* Ga2In2Se3Te in Cm, +2% biaxial strain in the (100) plane, other dimensions held: SevenNet-0+D3(BJ) (machine-learned potential) lowest zone-centre optic mode frequency (negative when imaginary) 24.28 cm⁻¹
* SnGe4Si in P3m1: PET-OMAD-S (machine-learned potential) volume 24.1 Å3/atom
* titanium arsenide (TiAs) in P4/nmm: PBEsol+DMFT calculated bandgap energy 0.00 eV; vs measured: TiAs (P63/mmc): band gap 0 eV (metallic, no gap)
* rhombohedral barium bismuthate: r²SCAN calculated bandgap energy 0.37 eV
* Ga4CuIr in P4/mmm: vdW-DF-cx ΔEf -0.15 eV/atom
* ZnPd2Mg2 in Immm: HSE incompressibility 86 GPa
* MoLi3O3F3 in R3: DD-PBE0 calculated minimum direct energy gap 7.451 eV
* NiRh2MgC in P4/mmm, -1.6% biaxial strain in the (110) plane: HISS lowest zone-centre optic mode frequency (negative when imaginary) 116.5 cm⁻¹